Calculated properties

formula & space group & system & theory & result & experimental value \\
\hline
Zr2CoGe & Pmc21 & - & PBEsol & density of states N(E) averaged over approximately E$_F$ ± 0.4 eV 0.875 states/eV per atom & - \\
ordered MnFeCoGa$_{0.5}$Al$_{0.5}$ & P$\bar{4}$m2 & - & PBEsol & density of states N(E) averaged over approximately E$_F$ ± 0.4 eV 0.859 states/eV per atom; spin polarisation near the Fermi level 74.85 %; maximum atom-resolved spin moment 2.406 μ_B & - \\
ordered InP$_{0.75}$As$_{0.25}$ (11$\bar{2}$0) & R3m & 4.2 Å slab & r2SCAN & electron affinity 3.50 eV & - \\
Ti$_2$Hf$_5$C$_7$ & C2/m & P substitutional on C (site 2 of 4), 1 out of 21 & PET-OMat-S (machine-learned potential) & energy of substitution 0.66 eV & - \\
InZnZr$_2$ (1 1 0) & P4/mmm & 8.6 Å slab & PBEsol & density of states N(E) averaged over approximately E$_F$ ± 0.2 eV 0.981 states/eV per atom & - \\
NaBC & P6$_3$/mmc & - & HSE06 & calculated lowest direct band-gap energy E$_{dir}$ 1.831 eV & - \\
ordered MoSe$_{1.5}$Te$_{0.5}$ & C2/m & - & HSE06+D3 & calculated lowest direct band-gap energy E$_{dir}$ 1.624 eV & MoSe1.5Te0.5 (alloy, P63/mmc): optical gap 1.42 eV (1 layer, photoluminescence peak) \\
Ba$_5$Sb$_2$O$_2$ & C2/m & - & PBEsol & V/N 32.7 Å^3/atom & - \\